{"compound": "CuZnAs", "space_group": "#186", "system": "(11-20) biaxial strain, ε = +2.4%", "method": "HSE12s", "volume per atom [Å3/atom]": 18.8}
{"compound": "aluminum selenide (Al2Se3)", "space_group": "#167", "experiment": "Al2Se3 (Cc): volume 24.63 Å³/atom (diffraction)", "method": "GGA-PBEsol", "volume per atom [Å3/atom]": 20.3}
{"compound": "beta-molybdenum monoboride", "space_group": "#63", "system": "(010) biaxial strain, ε = +1%", "experiment": "unstrained MoB (I41/amd): volume 10.23 Å³/atom (diffraction)", "method": "HSE", "volume per atom [Å3/atom]": 10.3}
{"compound": "GaAl2Sb3", "space_group": "Imm2", "method": "GGA-PBEsol", "volume per atom [Å3/atom]": 28.9}
{"compound": "Mg2Pb3S5", "space_group": "#166", "system": "under uniaxial strain of +1% in the [1-100] direction", "method": "MACE-MPA-0 (machine-learned potential)", "volume per atom [Å3/atom]": 23.3}
{"compound": "Sc3GaO", "space_group": "#221", "method": "DFT-LDA", "volume per atom [Å3/atom]": 15.4}
{"compound": "VMoSe4", "space_group": "#187", "method": "r²SCAN+rVV10", "volume per atom [Å3/atom]": 20.6}
{"compound": "Cr3WCu4Al4", "space_group": "I4mm", "method": "BEEF-vdW", "volume per atom [Å3/atom]": 13.2}
{"compound": "Ca2AlIn3O8", "space_group": "Pm", "method": "rMS-RPBEl", "volume per atom [Å3/atom]": 13.6}
{"compound": "InGa3AlSb5", "space_group": "#160", "system": "(0001) biaxial strain, ε = -1%", "method": "HISS", "volume per atom [Å3/atom]": 29.2}
{"compound": "Ca2TiO4", "space_group": "Pbam", "method": "SevenNet-0 (machine-learned potential)", "volume per atom [Å3/atom]": 12.5}
{"compound": "Ba5Ga", "space_group": "#123", "method": "HSE12s", "volume per atom [Å3/atom]": 55.9}
{"compound": "Ba2TiNbO6", "space_group": "#225", "system": "at 2 GPa", "method": "GGA-PBEsol", "volume per atom [Å3/atom]": 12.9}
{"compound": "Y2C3N6", "space_group": "C2/m", "method": "MS1", "volume per atom [Å3/atom]": 12.9}
{"compound": "InGa2Al3P6", "space_group": "P3m1", "method": "HSE", "volume per atom [Å3/atom]": 21.3}
{"compound": "SrMg2Bi2", "space_group": "I4/mmm", "method": "PBEsol+D3(BJ)", "volume per atom [Å3/atom]": 28.6}
{"compound": "nickel tungstate (NiWO4)", "space_group": "#13", "system": "(010) biaxial strain, ε = +0.75%", "experiment": "unstrained NiWO4 (P2/c): volume 10.65 Å³/atom (diffraction)", "method": "MACE-MPA-0 (machine-learned potential)", "remark": "not the ground state", "volume per atom [Å3/atom]": 11.4}
{"compound": "W2IrRu", "space_group": "#139", "method": "r²SCAN", "volume per atom [Å3/atom]": 14.8}
{"compound": "B3PAsSb", "space_group": "#156", "method": "GGA-PBEsol", "volume per atom [Å3/atom]": 14.3}
{"compound": "As2O2Se", "space_group": "I4/mmm", "method": "MS2", "volume per atom [Å3/atom]": 14.0}
{"compound": "Cu2CdGeSSe3", "space_group": "#8", "system": "at 2 GPa", "method": "r²SCAN", "volume per atom [Å3/atom]": 21.6}
{"compound": "Rh2Ni2Mg3In", "space_group": "Fmmm", "system": "-3% biaxial strain in the (100) plane", "method": "HSE03", "volume per atom [Å3/atom]": 14.2}
{"compound": "Mo8SiGe3", "space_group": "#89", "method": "r²SCAN-L", "volume per atom [Å3/atom]": 15.2}
{"compound": "WCu3", "space_group": "Pmm2", "method": "GGA-PBEsol", "volume per atom [Å3/atom]": 12.6}
{"compound": "zinc-blende AlP", "space_group": "F-43m", "system": "+1% biaxial strain in the (110) plane", "method": "r²SCAN", "volume per atom [Å3/atom]": 20.8}
{"compound": "Mg2CdZnO4", "space_group": "R3m", "method": "rVV10", "volume per atom [Å3/atom]": 10.8}
{"compound": "copper dialuminide (CuAl2)", "space_group": "#11", "experiment": "CuAl2 (I4/mcm): volume 14.96 Å³/atom (diffraction)", "method": "r²SCAN", "volume per atom [Å3/atom]": 14.2}
{"compound": "NaMgAsO4", "space_group": "#82", "system": "at 20 GPa", "method": "r²SCAN+D3(BJ)-ATM+SOC", "volume per atom [Å3/atom]": 11.1}
{"compound": "CsZnTlF4", "space_group": "#107", "system": "under uniaxial strain of +3% in the [001] direction", "method": "GGA-PBEsol", "volume per atom [Å3/atom]": 18.3}
{"compound": "Cu3Si2", "space_group": "#166", "method": "r²SCAN", "volume per atom [Å3/atom]": 12.2}
{"compound": "BaCaIr2Ge6", "space_group": "#38", "method": "SG4", "volume per atom [Å3/atom]": 19.9}
{"compound": "SrHfV2O8", "space_group": "P-3m1", "method": "PET-OMat-S (machine-learned potential)", "volume per atom [Å3/atom]": 16.2}